Calculated properties

crystal, symmetry, case, method, remark, result, observed
BaErP2O8, P-3m1, -, MACE-MPA-0 (machine-learned potential), without LO-TO splitting, highest optical phonon frequency at Γ 957 cm^-1, -
Ru6TaTi5, Cmmm, -, GGA-PBEsol, -, heat of formation -0.69 eV per atom, -
LaO6Rh2, P-31m, (10-10)-plane biaxial strain: +1.2%, r²SCAN, -, lattice parameter c 5.199 Å; ρ_calc 6.034 g/cm^3; ⟨dNN⟩ 2.019 Å; min. La–1NN distance 2.437 Å; largest La–ligand distance in the first coordination shell 2.455 Å; ε⊥ (normal to the (10-10) plane) -1.290 %, -
SiBr4, I-43m, -, MGGAC, -, theoretical VBM–CBM gap 5.56 eV, -
monoclinic AgS2Sb, C2/c, -, PET-OMat-S (machine-learned potential), -, average volume per atom 24.5 Å³/atom, volume 23.17 Å³/atom (diffraction)
Ge2Se8SiSn, P-4, (100)-plane biaxial strain: -0.5%, HSE12, -, theoretical VBM–CBM gap 3.02 eV, -
CoO6Sr3Zn, R-3c, FM state, HSE, -, magnetic moment per atom 0.09 μB per atom, -
Hg3Mg2Te7Zn2, R3m, -, WC, -, directional harmonic mean hole mass ⟨1/mh*⟩⁻¹ 0.126 mₑ, -